First-principles data

Crystal, Space group, System, Theory, Remark, Result, measured
trigonal ordered MoSSe0.5Te0.5, P3m1, -, PBE, -, computed smallest direct gap 0.516 eV, -
monoclinic ordered Hf0.5Ti0.5GeSi, C2, "biaxially strained by +2.4% in the (001) plane, cell otherwise fixed", WC, -, density of states within about 0.2 eV of the Fermi level 0.349 states/eV per atom, -
PtSe2, -, 2D slab, PBE, -, mean in-plane Young's modulus of the sheet 66.87 N/m, -
LiAgO, I4/mmm, started as I4/mmm, LDA, -, computed band gap 1.1 eV, -
tetragonal RuCoAl2, P4/mmm, under 6 GPa pressure, PET-OMat-S (machine-learned potential), without LO-TO splitting, highest zone-center phonon frequency 385 cm⁻¹, -
cubic SnP, -, "-4.5% strain along [001], no Poisson relaxation", PBEsol, -, "density of states within about 0.2 eV of the Fermi level 0.321 states/eV per atom; uniaxial stress, positive in tension -11.24 GPa", -
cubic SrNaIn2, Fm-3m, "ε_[110] = -2.4%, uniaxial", PBE, -, "density of states within about 0.2 eV of the Fermi level 0.524 states/eV per atom; mean Fermi velocity 7.609 10⁵ m/s; energy relative to the unstrained cell 1.054 meV/atom; uniaxial stress, positive in tension -0.364 GPa", -
TaMoSe2Te2, P-6m2, -, vdW-DF-cx, -, density of states within about 0.2 eV of the Fermi level 0.773 states/eV per atom, -
Zn5STe4, R3m, -, vdW-DF-C09, -, mean electron effective mass 0.12 electron masses, -
rhombohedral CdSnO3, R32, -, MACE-MPA-0 (machine-learned potential), -, lowest optical phonon at the zone centre (negative if imaginary) 74.98 cm⁻¹, -
trigonal InGaBAs3, P3m1, -, RPBE, -, density of states within about 0.2 eV of the Fermi level 0.050 states/eV per atom, -
orthorhombic LaTaO4, Cmc21, -, SevenNet-l3i5 (machine-learned potential), -, volume 14 Å³ per atom, volume 13.61 Å³/atom (diffraction)
Rb2CaZnF6, P4/mmm, -, HSE06@PBE, -, computed band gap 7.2 eV, -
trigonal ordered Ga0.5Al0.5N, P3m1, "-2.25% strain along [11-20], no Poisson relaxation", PBEsol, -, computed smallest direct gap 3.010 eV, -
orthorhombic PdCuSn8, C222, in the PdAuSn8 lattice, PBEsol, -, mean distance to the nearest neighbour 2.788 Å; mean distance from the Cu site to its 8 nearest neighbours 2.791 Å, -
cubic Na2Zn3Te4, P-43m, -, PET-OMAD-S (machine-learned potential), -, shear modulus (Hill average) 7.02 GPa; Young's modulus (Hill average) 19.60 GPa; elastic constant C11 45.84 GPa; elastic constant C12 24.81 GPa; elastic constant C44 5.32 GPa, -
NiZnO2, Cm, -, PBE, -, density of states within about 0.4 eV of the Fermi level 0.506 states/eV per atom; largest spin moment on one atom 1.292 μB, -
trigonal B3NPAs, P3m1, -, PET-OMAD-S (machine-learned potential), -, bulk modulus 177 GPa, -
MgCd3S2Se2, P3m1, -, PET-OMAD-S (machine-learned potential), -, shear modulus (Hill average) 15.03 GPa; Young's modulus (Hill average) 41.25 GPa; elastic constant C11 74.75 GPa; elastic constant C12 46.33 GPa; elastic constant C13 39.68 GPa; elastic constant C33 83.49 GPa, -
orthorhombic Ga2AlN3, Imm2, "ε_[010] = +2%, uniaxial", PBEsol+D3, -, mean electron effective mass 0.21 electron masses, -
monoclinic W3ReO12, Cm, under 5 GPa pressure, PBEsol, -, volume 13 Å³ per atom, -
orthorhombic ordered Na1.5Li1.5P, Pmmm, -, PBEsol, -, volume 25 Å³ per atom, -
orthorhombic GeHf2O6, C222, +0.5% (100) biaxial strain, PBE, -, lattice constant a 5.998 Å; lattice constant b 10.17 Å; lattice constant c 6.564 Å; density 4.358 g/cm³; mean distance to the nearest neighbour 1.841 Å; shortest distance from Ge to its first shell of neighbours 1.758 Å, -
orthorhombic NbW3S8, Pmm2, -, PBE+D3(BJ), -, volume 18 Å³ per atom, -
monoclinic ordered Hf0.5Zr0.5S2, C2/m, -, HSE06@PBE, -, computed band gap 1.7 eV, -
rhombohedral Ga7PAs6, R3m, -2.4% (0001) biaxial strain, PBE, -, mean electron effective mass 0.04 electron masses, -
WSO6, P4mm, -, r2SCAN, doubtful: the cell is unstable against strain in DFT, elastic constant C11 419.4 GPa; elastic constant C12 150.8 GPa; elastic constant C13 45.77 GPa; elastic constant C33 90.90 GPa; elastic constant C44 40.51 GPa, -
rhombohedral ordered AlP0.6Sb0.4, R3m, in the Al5P3As2 lattice, PBE, -, density of states within about 0.2 eV of the Fermi level 0.065 states/eV per atom, -
hexagonal RbFeCl3, P63/mmc, -1% (0001) biaxial strain, PBEsol, -, "density of states within about 0.2 eV of the Fermi level 1.016 states/eV per atom; spin polarisation near the Fermi level -100 %; largest spin moment on one atom 3.462 μB; energy relative to the unstrained cell 0.968 meV/atom; mean in-plane stress, positive in tension -0.436 GPa", "unstrained RbFeCl3 (P63/mmc): ordered moment 2 μB (for Fe, 1.6 K, neutron powder diffraction)"
Ba2AgSb, Fm-3m, -, LDA, doubtful: the gap is so narrow that the bands may be crossed or inverted, computed smallest direct gap 0.473 eV, -
monoclinic LiFeP2O7, P21, -, PBEsol, not the ground state, largest spin moment on one atom 3.986 μB, "ordered moment 4.6 μB (for Fe, at 1.5 K)"
hexagonal VReS2Te2, P-6m2, -, LDA, -, volume 19 Å³ per atom, -